Simulation summary

MACE-MPA-0 (machine-learned potential) run on Ni2Fe2N (P4/mmm, No. 123) (remark: without LO-TO splitting) finished: maximum zone-center phonon frequency (no LO-TO splitting) = 571 cm^-1
MACE-MPA-0 (machine-learned potential) run on Sr2HfTiO6 (Pmm2) (remark: without LO-TO splitting) finished: maximum zone-center phonon frequency (no LO-TO splitting) = 776 cm^-1
PET-OMat-S (machine-learned potential) run on C40 WSi2, -1.2% biaxial strain in the (0001) plane (remark: without LO-TO splitting) finished: maximum zone-center phonon frequency (no LO-TO splitting) = 416 cm^-1; vs measured: WSi2 (I4/mmm): highest zone-centre phonon 450 cm⁻¹ (film, Raman scattering)
PET-OMat-S (machine-learned potential) run on TaSi5C6 (P31m, No. 157) (remark: without LO-TO splitting) finished: maximum zone-center phonon frequency (no LO-TO splitting) = 809 cm^-1
DFT (r2SCAN) run on Cu2WS4, 2D sheet (remark: without LO-TO splitting) finished: maximum zone-center phonon frequency (no LO-TO splitting) = 459 cm^-1
SevenNet-l3i5 (machine-learned potential) run on CuGaF4 (Cmmm, No. 65) (remark: without LO-TO splitting) finished: maximum zone-center phonon frequency (no LO-TO splitting) = 445 cm^-1
DFT-PBE run on ordered Ge0.125Si0.875 (Pmm2, No. 25) (remark: without LO-TO splitting) finished: maximum zone-center phonon frequency (no LO-TO splitting) = 494 cm^-1
SevenNet-0+D3(BJ) (machine-learned potential) run on LuScAl2O6 (P2_1/c, No. 14) (remark: without LO-TO splitting) finished: maximum zone-center phonon frequency (no LO-TO splitting) = 803 cm^-1
MACE-MPA-0 (machine-learned potential) run on Sn3N4 (P31c) (remark: without LO-TO splitting) finished: maximum zone-center phonon frequency (no LO-TO splitting) = 698 cm^-1
SevenNet-l3i5 (machine-learned potential) run on MgCdZn2O4 (Pm, No. 6) (remark: without LO-TO splitting) finished: maximum zone-center phonon frequency (no LO-TO splitting) = 530 cm^-1
DFT-PBE run on CuAu-I-type GaSb0.5As0.5, +0.8% biaxial strain in the (110) plane (remark: without LO-TO splitting) finished: maximum zone-center phonon frequency (no LO-TO splitting) = 230 cm^-1
WC run on WO3 (Pm-3m), -3% uniaxial strain along [110] (remark: without LO-TO splitting) finished: maximum zone-center phonon frequency (no LO-TO splitting) = 632 cm^-1
EAM (force field) run on TiMoCo4 (F-43m, No. 216) (remark: without LO-TO splitting) finished: maximum zone-center phonon frequency (no LO-TO splitting) = 416 cm^-1
DFT-PBEsol run on ordered Ta0.5Nb0.5P (Imm2, No. 44) (remark: without LO-TO splitting) finished: maximum zone-center phonon frequency (no LO-TO splitting) = 400 cm^-1
DFT-PBEsol run on RhO2, 2D sheet, +1% biaxial strain in its plane (remark: without LO-TO splitting) finished: maximum zone-center phonon frequency (no LO-TO splitting) = 545 cm^-1
SevenNet-0 (machine-learned potential) run on RuNiGeSi (Pm, No. 6) (remark: without LO-TO splitting) finished: maximum zone-center phonon frequency (no LO-TO splitting) = 342 cm^-1
MEAM (force field) run on δ-TiN, +1.5% uniaxial strain along [110], other dimensions held (remark: without LO-TO splitting) finished: maximum zone-center phonon frequency (no LO-TO splitting) = 484 cm^-1
DFT-PBEsol run on wurtzite Si0.5Ge0.5 (remark: without LO-TO splitting) finished: maximum zone-center phonon frequency (no LO-TO splitting) = 407 cm^-1; vs measured: Si0.5Ge0.5 (diamond-type random alloy, Fd-3m): highest zone-centre phonon 490 cm⁻¹ (film, 300 K, Raman scattering)
DFT-PBEsol run on ordered Hf0.5Zr0.5N (P4/mmm, No. 123), at 9 GPa (remark: without LO-TO splitting) finished: maximum zone-center phonon frequency (no LO-TO splitting) = 556 cm^-1
PBE+D3(BJ) run on 1T-SnSe2 (remark: without LO-TO splitting) finished: maximum zone-center phonon frequency (no LO-TO splitting) = 240 cm^-1
DFT (r2SCAN) run on GaAlN2 (Pmc21), -2% uniaxial strain along [010] (remark: without LO-TO splitting) finished: maximum zone-center phonon frequency (no LO-TO splitting) = 744 cm^-1
PBE+D3 run on ordered Al0.75In0.25As (P-43m, No. 215) (remark: without LO-TO splitting) finished: maximum zone-center phonon frequency (no LO-TO splitting) = 358 cm^-1
DFT-PBE run on InBNP (P3m1, No. 156) (remark: without LO-TO splitting) finished: maximum zone-center phonon frequency (no LO-TO splitting) = 906 cm^-1
DFT-PBEsol run on BiAuPdSn (P3m1) (remark: without LO-TO splitting) finished: maximum zone-center phonon frequency (no LO-TO splitting) = 177 cm^-1